Zn3Mg2S5 (space group Imm2) by HSE06 -> computed band gap 3.67 eV
MoWS3Se, ultrathin sheet, in-plane uniaxial ε = -1%, ⊥ shortest lattice translation by revTPSS -> mean electron effective mass 0.42 m_e
Nb3TiS4Se4 (space group P3m1) by optB88-vdW (remark: doubtful: it includes the strain energy of another functional's geometry) -> formation energy -1.13 eV/atom
Hg4STe3 (space group P-43m) by WC -> computed band gap 0.00 eV
PtFe3Si4 (space group R3) by HSE06 -> net magnetic moment 0.27 μB/atom
Al4TeSe2S (space group P3m1) by r²SCAN+D3(BJ) -> volume 25.6 Å³/atom
Al3InP4 (space group Amm2), +2% biaxial strain parallel to (100), zero out-of-plane strain by OFR2 -> energy relative to the unstrained cell 9.791 meV/atom, mean in-plane stress, positive in tension 3.623 GPa
CoIn2 (space group Fm-3m) by AM05 -> volume 19.0 Å³/atom; vs experimental value: CoIn2 (Fddd): volume 18.46 Å³/atom (diffraction)